Simulation summary

According to DFT (r2SCAN), SrMoNO$_2$ [P4/mmm, no. 123] has a lattice constant a of 3.983 Å, a lattice constant c of 3.945 Å, a density of 6.092 g/cm³ and a mean distance to the nearest neighbour of 2.146 Å.

When C6H12N2PdS4 (P-1) is measured, a = 6.482, b = 7.034, c = 7.68 Å (295 K, X-ray diffraction, on the paper's own axes). According to HSE06+D3, C$_6$H$_{12}$N$_2$PdS$_4$ [P$\bar{1}$, no. 2] (at p = 4.5 GPa) has a lattice constant a of 5.956 Å, a lattice constant b of 6.736 Å, a lattice constant c of 6.961 Å, a density of 2.490 g/cm³, a mean distance to the nearest neighbour of 1.269 Å and a shortest distance from Pd to its first shell of neighbours of 2.289 Å.

According to HSE06+D3, GaBiS [C2/m, no. 12] ((100) biaxial strain, ε = -0.5%) has a lattice constant a of 12.28 Å, a lattice constant b of 3.863 Å, a lattice constant c of 7.487 Å, a density of 6.222 g/cm³, a mean distance to the nearest neighbour of 2.471 Å and a shortest distance from Bi to its first shell of neighbours of 2.686 Å.

According to DFT (r2SCAN), Pt$_3$Ge [Imma, no. 74] has a lattice constant a of 5.632 Å, a lattice constant b of 8.021 Å, a lattice constant c of 5.436 Å, a density of 17.80 g/cm³ and a mean distance to the nearest neighbour of 2.471 Å.

At the DFT (r2SCAN) level, Y$_3$TaO$_7$ [Cmcm, no. 63] shows a lattice constant a of 7.410 Å, a lattice constant b of 10.49 Å, a lattice constant c of 7.471 Å, a density of 6.399 g/cm³ and a mean distance to the nearest neighbour of 2.092 Å.

At the DFT (r2SCAN) level, Ru$_2$CuAl$_6$ [C2/m, no. 12] shows a lattice constant a of 8.950 Å, a lattice constant b of 3.135 Å, a lattice constant c of 9.435 Å, a density of 5.725 g/cm³, a mean distance to the nearest neighbour of 2.574 Å and a β of the conventional cell of 110.4 °.

At the DFT (PBEsol) level, InMn2Rh3 [P4/mmm] (+1.6% uniaxial strain along [001]) shows a lattice constant a of 3.033 Å, a lattice constant c of 9.364 Å, a density of 10.28 g/cm³, a mean distance to the nearest neighbour of 2.624 Å, a shortest distance from In to its first shell of neighbours of 2.768 Å and a longest distance from In to its first shell of neighbours of 3.205 Å.

At the DFT (r2SCAN) level, Ba$_3$Sr$_3$Ir$_3$Al$_2$Ga [Cm, no. 8] shows a lattice constant a of 7.492 Å, a lattice constant b of 12.98 Å, a lattice constant c of 9.020 Å, a density of 5.420 g/cm³, a mean distance to the nearest neighbour of 2.896 Å and a β of the conventional cell of 106.2 °.

According to hybrid DFT (HSE06), Ag$_2$Li$_2$TiS$_4$ [I$\bar{4}$2m, no. 121] (uniaxial [001] strain of +2%) has a lattice constant a of 5.880 Å, a lattice constant c of 11.16 Å, a density of 3.491 g/cm³, a mean distance to the nearest neighbour of 2.370 Å, a shortest distance from Ti to its first shell of neighbours of 2.258 Å and a longest distance from Ti to its first shell of neighbours of 2.258 Å.

In the lab, BeBr2 (Ibam) shows a = 5.569, b = 10.405, c = 5.543 Å (diffraction, on the paper's own axes) and a density of 3.465 g/cm³ (orthorhombic, 298 K). At the r²SCAN+D3(BJ) level, SiS2-type BeBr$_2$ shows a lattice constant a of 5.512 Å, a lattice constant b of 10.40 Å, a lattice constant c of 5.526 Å, a density of 3.540 g/cm³ and a mean distance to the nearest neighbour of 2.189 Å.

At the DFT (PBEsol) level, RuWMoO$_8$ [Cm, no. 8] shows a lattice constant a of 20.20 Å, a lattice constant b of 3.825 Å, a lattice constant c of 3.750 Å, a density of 5.831 g/cm³, a mean distance to the nearest neighbour of 1.851 Å and a β of the conventional cell of 90.04 °.

At the hybrid DFT (HSE06) level, Sr5CaO6 [C2/m] shows a lattice constant a of 6.257 Å, a lattice constant b of 10.84 Å, a lattice constant c of 6.254 Å, a density of 4.768 g/cm³, a mean distance to the nearest neighbour of 2.514 Å and a β of the conventional cell of 109.5 °.